{"compound": "HfZrO₄", "space_group": "Cmmm, #65", "system": "(001)-plane biaxial strain: +3%, cell clamped out of plane", "method": "DFT (PBEsol)", "wavenumber of the lowest-lying optical phonon at the Brillouin zone centre (negative if imaginary) [cm^-1]": 104.7, "mean high-frequency relative permittivity": 4.916, "n_∞ (orientational average)": 2.217}
{"compound": "Ti₂NbVO₈", "space_group": "C2/m, #12", "system": "at 1.5 gigapascals", "method": "DFT (PBE)", "computed energy band gap [eV]": 0.00}
{"compound": "Ti2Ag", "space_group": "I4/mmm", "method": "EAM (force field)", "volume [Å^3/atom]": 17.9}
{"compound": "Ag₇Cd", "space_group": "Cmmm, #65", "system": "-2% equibiaxial strain in (010)", "method": "DFT (PBEsol)", "d_max from Ag to its first coordination shell [Å]": 2.904, "strain perpendicular to the (010) plane [%]": 2.654}
{"compound": "Si₇C₄Ge₃", "space_group": "R3m, #160", "system": "-0.75% equibiaxial strain in (0001)", "method": "DFT (PBE)", "length of lattice vector a [Å]": 3.281, "c [Å]": 63.17, "crystallographic density D_x [g/cc]": 3.913, "⟨d_NN⟩ [Å]": 2.009, "shortest Ge–neighbor distance in the first coordination shell [Å]": 2.306, "d_max from Ge to its first coordination shell [Å]": 2.421}
{"compound": "Cd₄P₆ICl", "space_group": "C2, #5", "method": "r2SCAN meta-GGA", "length of lattice vector a [Å]": 8.196, "unit-cell parameter b [Å]": 9.231, "c [Å]": 7.572, "crystallographic density D_x [g/cc]": 4.696, "⟨d_NN⟩ [Å]": 2.432, "lattice angle β of the conventional cell [°]": 99.95}
{"compound": "LiCoSc2", "space_group": "Fm-3m", "system": "on the lattice of LiRhSc2", "method": "DFT-LDA", "average DOS within approximately ±0.2 eV of the Fermi level [states/eV per atom]": 0.689, "Fermi velocity averaged over the Fermi surface [10⁵ m/s]": 3.629, "largest on-site spin moment [Bohr magnetons]": 0.000}
{"compound": "C11b Hf₂Cu", "method": "DFT (PBE)", "volume [Å^3/atom]": 18.8, "observed": "volume 18.64 Å³/atom (diffraction)"}
{"compound": "BAlN₂", "space_group": "P4̄m2, #115", "method": "HSE06 hybrid DFT", "computed energy band gap [eV]": 4.39}
{"compound": "GaB₂PAs₂", "space_group": "P3m1, #156", "method": "MACE-MPA-0 (machine-learned potential)", "E_f [eV atom⁻¹]": -0.02}
{"compound": "Ta5WN6", "space_group": "Cm", "method": "PET-OMAD-S (machine-learned potential)", "volume [Å^3/atom]": 11.1}
{"compound": "B2 ErZn", "system": "-1% uniaxial deformation along [110]", "method": "r²SCAN+D4", "average DOS within approximately ±0.2 eV of the Fermi level [states/eV per atom]": 1.255, "Fermi velocity averaged over the Fermi surface [10⁵ m/s]": 2.443, "spin polarisation near the Fermi level [%]": -44.72, "largest on-site spin moment [Bohr magnetons]": 2.780, "applied uniaxial stress (σ > 0 for tension) [GPa]": -1.089}
{"compound": "MgCr₂O₄", "space_group": "Cmc2₁, #36", "system": "+1% strain along [001], no Poisson relaxation", "method": "DFT (PBE)", "magnetic moment [μB per atom]": 0.00}
{"compound": "InBPAs", "space_group": "Pmm2, #25", "method": "PET-OMat-S (machine-learned potential)", "arithmetic mean of the Voigt and Reuss shear moduli [GPa]": 25.28, "polycrystalline Young's modulus (Hill) [GPa]": 68.67, "Poisson's ratio (Hill)": 0.358, "Vickers hardness H_V from an empirical formula [GPa]": 3.817, "longitudinal acoustic velocity (polycrystalline average) [km s⁻¹]": 4.797, "isotropic aggregate V_S [km s⁻¹]": 2.253}
{"compound": "RbSr₂AsBr₂", "space_group": "P6̄m2, #187", "method": "r2SCAN meta-GGA", "volume [Å^3/atom]": 35.5}
{"compound": "MgTiTa₂O₈", "space_group": "P2, #3", "method": "DFT (PBEsol)", "remark": "doubtful", "m_e* [m_e]": 2.50}
{"compound": "MnFe₅Sn₂Ge₂", "space_group": "Cm, #8", "system": "+3% uniaxial deformation along [100]", "method": "DFT (PBE)", "length of lattice vector a [Å]": 9.261, "unit-cell parameter b [Å]": 5.119, "c [Å]": 7.092, "crystallographic density D_x [g/cc]": 7.864, "⟨d_NN⟩ [Å]": 2.535, "shortest Sn–neighbor distance in the first coordination shell [Å]": 2.570}
{"compound": "Zn₅S₃SeTe", "space_group": "Imm2, #44", "system": "(001)-plane biaxial strain: -1.5%, cell clamped out of plane", "method": "DFT (PBEsol)", "computed E_g^dir [eV]": 1.185}
{"compound": "NaCl-type SnS", "method": "DFT (PBE)", "volume [Å^3/atom]": 24.9, "observed": "volume 24.39 Å³/atom (diffraction)"}
{"compound": "TiMoNb₃Ru₅", "space_group": "Pm, #6", "system": "+3% strain along [100], no Poisson relaxation", "method": "DFT (PBE)", "⟨d_NN⟩ [Å]": 2.656, "shortest Mo–neighbor distance in the first coordination shell [Å]": 2.572, "d_max from Mo to its first coordination shell [Å]": 2.705}
{"compound": "W₂MoSi₆", "space_group": "C222, #21", "system": "-1.2% equibiaxial strain in (010)", "method": "DFT (PBEsol)", "computed energy band gap [eV]": 0.00}
{"compound": "wurtzite CdSe", "space_group": "P6₃mc, #186", "method": "DFT (PBEsol)", "wavenumber of the lowest-lying optical phonon at the Brillouin zone centre (negative if imaginary) [cm^-1]": 33.07}
{"compound": "BaSi2", "space_group": "P4332", "method": "PBE+D3(BJ)", "remark": "doubtful: it includes the strain energy of another functional's geometry", "relative total energy (Pnma phase taken as zero) [meV per atom]": -34.54}
{"compound": "GeSi₂C₂", "space_group": "R3m, #160", "system": "at 1 gigapascals", "method": "rev-vdW-DF2", "length of lattice vector a [Å]": 2.887, "c [Å]": 52.30, "crystallographic density D_x [g/cc]": 4.032, "⟨d_NN⟩ [Å]": 1.956, "shortest Si–neighbor distance in the first coordination shell [Å]": 1.832, "d_max from Si to its first coordination shell [Å]": 2.887}
{"compound": "Mg2PCl", "space_group": "R3m", "method": "DFT (PBEsol)", "bulk modulus B_0 [GPa]": 33}
{"compound": "In3AlO6", "space_group": "R3", "system": "+1.5% biaxial strain in the (11-20) plane, other dimensions held", "method": "DFT (PBEsol)", "m_e* [m_e]": 0.19}
{"compound": "InScAl2N4", "space_group": "P-42m", "method": "PET-OMat-S (machine-learned potential)", "remark": "without LO-TO splitting", "highest-frequency Γ mode without LO–TO splitting [cm^-1]": 647}
{"compound": "LaSc2LuO6", "space_group": "R3", "system": "on the lattice of LaSc2BiO6", "method": "DFT (PBEsol)", "remark": "without LO-TO splitting", "highest-frequency Γ mode without LO–TO splitting [cm^-1]": 615}
{"compound": "TaSnPtS₆", "space_group": "P3m1, #156", "method": "DFT-LDA", "average DOS within approximately ±0.2 eV of the Fermi level [states/eV per atom]": 0.230}
{"compound": "Cd₄TeSSe₂", "space_group": "P3m1, #156", "system": "+3% equibiaxial strain in (0001)", "method": "DFT (PBEsol)", "length of lattice vector a [Å]": 4.448, "c [Å]": 27.46, "crystallographic density D_x [g/cc]": 5.415, "⟨d_NN⟩ [Å]": 2.633, "shortest Cd–neighbor distance in the first coordination shell [Å]": 2.531, "d_max from Cd to its first coordination shell [Å]": 2.816}
{"compound": "AuReO₄", "space_group": "I4₁/a, #88", "method": "DFT (PBE)", "crystallographic density D_x [g/cc]": 7.925, "⟨d_NN⟩ [Å]": 1.860, "c [Å]": 10.84}
{"compound": "cubic ZrN", "system": "+2% uniaxial deformation along [111]", "method": "DFT (PBE)", "average DOS within approximately ±0.2 eV of the Fermi level [states/eV per atom]": 0.335, "Fermi velocity averaged over the Fermi surface [10⁵ m/s]": 9.987, "energy difference ΔE with respect to the unstrained lattice [meV per atom]": 4.851, "applied uniaxial stress (σ > 0 for tension) [GPa]": 6.152}